Simulation summary

Calculations on tetragonal Ru$_{2}$Si$_{3}$ with r²SCAN yield an average volume per atom of 14 Å³ per atom. In the lab, it shows a volume of 13.47 Å³/atom (diffraction). With r²SCAN+D3(BJ), we obtain for GeSbTe [#52] an average volume per atom of 32 Å³ per atom.